First-principles data

ScZnAlO4 [Imma] by DFT-PBEsol (remark: doubtful: it includes the strain energy of another functional's geometry) → E_f -2.78 eV/atom
BaSr3Pb4 [Cm] by DFT-PBE → E_f -0.56 eV/atom
In2GaP2As [Imm2], (010) surface, 6.1 Å thick film by DFT-r2SCAN → EA 4.30 eV
Sn2SeTe [R-3m] by HSEsol (remark: doubtful: the step to a band edge, which was taken from another method's bands, may not hold here) → calculated energy gap 0.00 eV
alpha-SnSe, sheet, 1-layer-thick film by optB88-vdW (remark: doubtful) → electron band mass 0.18 m_e
corundum V2O3 [R-3c] by SevenNet-l3i5 (machine-learned potential) (remark: doubtful: it relaxed to a cell whose proportions differ from the given one's by over 8%) → cell volume per atom 10.7 A^3/atom [expt.: volume 9.86 Å³/atom (diffraction)]
TiMoS2Se2 [P3m1], neutral vacancy on the Mo sublattice (next to 3 S and 3 Se), 36-atom supercell, elemental reference states by MACE-MPA-0 (machine-learned potential) (remark: doubtful: it includes the strain energy of another functional's geometry) → E_form 4.21 eV
TiTaSi4 [C2], Zr replacing Ti, substituted fraction x = 1/5 by PET-MAD-S 1.6 (machine-learned potential) → ΔE_sub -0.03 eV